{"compound": "LaThAu", "space_group": "Pnma", "method": "r2SCAN+rVV10", "crystal density [g/cc]": 10.76, "decomposition energy (negative if stable) [meV atom⁻¹]": 94, "cohesive energy E_c [eV atom⁻¹]": 5.31, "N(E_F) [per eV per atom]": 0.84}
{"compound": "AlPt5P(001) slab", "space_group": "P4/mmm", "method": "RPBE", "DFT-RPBE adsorption energy E_ads of H [eV]": -0.30}
{"compound": "⅓ Cl + ⅓ H + ⅓ N on diamond (111)", "method": "VASP (HSE06)", "ionization potential [eV]": 6.32, "surface electron affinity [eV]": 1.01}
{"compound": "CsSrH3", "space_group": "Pm-3m", "method": "r2SCAN meta-GGA", "crystal density [g/cc]": 3.23, "decomposition energy (negative if stable) [meV atom⁻¹]": 23, "cohesive energy E_c [eV atom⁻¹]": 2.38}
{"compound": "SnS:Na (N_Na = 10^20.1 cm⁻³, T_growth = 400 °C, anion share = 0.9)", "method": "Our DFT code (r2SCAN)", "log10 of the hole concentration in cm⁻³": 20.11, "acceptor binding energy [eV]": 0.00141, "dopant supersaturation [eV]": -0.0902}
{"compound": "MgCaSi2O6", "space_group": "P-1", "method": "r2SCAN meta-GGA", "calculated smallest direct gap [eV]": 5.54}
{"compound": "Sn2Rb2O3", "space_group": "C2/m", "method": "r2SCAN meta-GGA", "ΔH_f [eV atom⁻¹]": -1.6}
{"compound": "Ag4Ba3S5", "space_group": "P-1", "method": "r2SCAN+rVV10", "mean atomic volume [Å^3/atom]": 26}
{"compound": "LaCu2P2", "space_group": "P4/nmm", "system": "(100) surface", "method": "learned potential, on a structure that it relaxed and DFT didn't", "MLIP adsorption energy of H (MLIP-relaxed structure, no DFT relaxation) [eV]": -0.40, "E_ads of CH3 (MLIP energy and geometry, no DFT relaxation) [eV]": 0.43, "MLIP adsorption energy of H relative to that of CH3 (MLIP-relaxed structure, no DFT relaxation) [eV]": -0.83}
{"compound": "Bi3Ba4", "space_group": "I-43d", "method": "GGA-PBE", "magnetic moment [μB per atom]": 0.0}
{"compound": "CsRh2B2", "space_group": "I4/mmm", "method": "r2SCAN+rVV10", "magnetic moment [μB per atom]": 0.0}
{"compound": "GaP:Zn (N_Zn = 10^16.9 cm⁻³, T_growth = 650 °C, anion share = 0.5)", "method": "VASP (PBEsol with hybrid band edges)", "remark": "in holes, at the solubility limit", "log10 of the maximum achievable doping in cm⁻³": 18.53}
{"compound": "HgNiTb(010) slab", "space_group": "Cmcm", "method": "learned potential, on a structure that it relaxed and DFT didn't", "MLIP adsorption energy of H (MLIP-relaxed structure, no DFT relaxation) [eV]": 0.01, "E_ads of CH3 (MLIP energy and geometry, no DFT relaxation) [eV]": 1.02, "MLIP adsorption energy of H relative to that of CH3 (MLIP-relaxed structure, no DFT relaxation) [eV]": -1.00}
{"compound": "Cs5C8", "space_group": "R-3m", "method": "r2SCAN+rVV10", "crystal density [g/cc]": 2.40, "decomposition energy (negative if stable) [meV atom⁻¹]": 23, "cohesive energy E_c [eV atom⁻¹]": 5.08, "N(E_F) [per eV per atom]": 0.53}
{"compound": "YSrSi4N7", "space_group": "P63mc", "method": "r2SCAN meta-GGA", "ΔH_f [eV atom⁻¹]": -1.5}
{"compound": "orthorhombic CeBaO3", "space_group": "Pnma", "method": "r2SCAN+U", "calculated bandgap energy [eV]": 2.7, "expt.": "band gap 4.1 eV (optical absorption)"}